First-principles data

Within vdW-DF3-opt1, tetragonal IrScSi₃ (No. 107) is found to have a volume per atom of 16 Å3/atom. tetragonal AlNa₂H₅ (No. 123) ((110)-plane biaxial strain: +1.2%) was studied in HSE06, where its volume per atom equals 12 Å3/atom. When C18H10Cl2 (P-1) is measured, the volume is 10.80 Å³/atom (293 K, diffraction). Within rVV10, C18H10Cl2 (P-1) is found to have a volume per atom of 10 Å3/atom. Within PBEsol, In2GaSb3 (C2/m) (C2/m order) is found to have a volume per atom of 26 Å3/atom. Within PBEsol, pyrite PtN₂ ((111)-plane biaxial strain: -0.5%) is found to have a volume per atom of 9 Å3/atom. monoclinic NiIrMo (No. 11) ((001)-plane biaxial strain: -1.5%) was studied in HSEsol, where its volume per atom equals 13 Å3/atom. trigonal SnPb₃Hg₂S₆ (No. 156) was studied in HSE06, where its volume per atom equals 24 Å3/atom. Measurements on NiSi (Pnma) find a volume of 12.10 Å³/atom (diffraction). monoclinic NiSi (No. 5) was studied in SevenNet-l3i5 (machine-learned potential), where its volume per atom equals 11 Å3/atom. Within r2SCAN, Hg4ZnSeTe4 (R3m) (+1% uniaxial strain along [0001]) is found to have a volume per atom of 33 Å3/atom. As measured, RhTi (P4/mmm) has a volume of 14.95 Å³/atom (diffraction). Within MACE-MPA-0 (machine-learned potential), L10 RhTi is found to have a volume per atom of 15 Å3/atom. Within BEEF-vdW, cubic Ni₂Lu₂O₇ (No. 227) is found to have a volume per atom of 11 Å3/atom. Ag2Cu3Al5 (Cm) was studied in PBEsol, where its volume per atom equals 15 Å3/atom. Within PET-MAD-S 1.6 (machine-learned potential), In4BAs3Sb2 (Cm) (+1% biaxial strain in the (001) plane) is found to have a volume per atom of 27 Å3/atom. Measurements on Pt3Co (Pm-3m) find a volume of 14.06 Å³/atom (diffraction). tetragonal Pt₃Co (No. 129) was studied in EAM (force field), where its volume per atom equals 14 Å3/atom. hexagonal TiHfSb (No. 189) was studied in PET-OMAD-S (machine-learned potential), where its volume per atom equals 20 Å3/atom. orthorhombic ordered Ga₀.₂₅Sc₀.₇₅N (No. 44) was studied in PBEsol, where its volume per atom equals 13 Å3/atom. Within HSE06, trigonal RhBaO₆Br (No. 149) is found to have a volume per atom of 14 Å3/atom. tetragonal Ag₂Sr₂SeTeF₂ (No. 99) was studied in HSE06, where its volume per atom equals 22 Å3/atom. In the lab, AlNaSe2 (C2/c) shows a volume of 24.88 Å³/atom (diffraction). tetragonal AlNaSe₂ (No. 140) was studied in PBEsol+D3(BJ), where its volume per atom equals 21 Å3/atom. Measurements on unstrained Cu3N (Pm-3m) find a volume of 13.87 Å³/atom (diffraction). cubic Cu₃N ((110)-plane biaxial strain: -0.8%) was studied in PBEsol, where its volume per atom equals 13 Å3/atom. rhombohedral Rh₃Zr₂Y₂ (No. 166) was studied in r2SCAN, where its volume per atom equals 21 Å3/atom. Within HSEsol, hexagonal Cu₂Pt₃Ba (No. 191) is found to have a volume per atom of 18 Å3/atom. In experiments on VC (Fm-3m), the volume is 9.14 Å³/atom (diffraction). Within PBEsol, VC (P-6m2) is found to have a volume per atom of 9 Å3/atom. Experimentally, SnTa2O6 (Cc) at ambient pressure has a volume of 12.85 Å³/atom (diffraction). Within MACE-MPA-0 (machine-learned potential), thoreaulite (SnTa₂O₆) (20 GPa) is found to have a volume per atom of 11 Å3/atom. Within r2SCAN, tetragonal Ni₂RuAgC (No. 123) is found to have a volume per atom of 12 Å3/atom. Within SevenNet-0 (machine-learned potential), monoclinic CsH₃Cu₂S₂O₁₀ (No. 12) is found to have a volume per atom of 14 Å3/atom. Within SevenNet-l3i5 (machine-learned potential), rhombohedral Rh₄Sb₄SeS₃ (No. 146) ((0001)-plane biaxial strain: +1.5%) is found to have a volume per atom of 20 Å3/atom. Experiment gives C4H6O2S2 (P-1) at ambient pressure a volume of 10.92 Å³/atom (153 K, diffraction). Within HSE06+D3, triclinic C₄H₆O₂S₂ (No. 2) (4.5 GPa) is found to have a volume per atom of 9 Å3/atom. Within BEEF-vdW, orthorhombic ordered W₀.₅Mo₀.₅Pt (No. 65) is found to have a volume per atom of 16 Å3/atom. tetragonal CuRu₉Fe₂ (No. 123) was studied in PBEsol, where its volume per atom equals 13 Å3/atom. Ga3AuO6 (P-1) was studied in MACE-MPA-0 (machine-learned potential), where its volume per atom equals 11 Å3/atom. rhombohedral ordered Si₀.₂Ge₀.₈ (No. 166) ((112̄0)-plane biaxial strain: +2%) was studied in PBEsol, where its volume per atom equals 23 Å3/atom.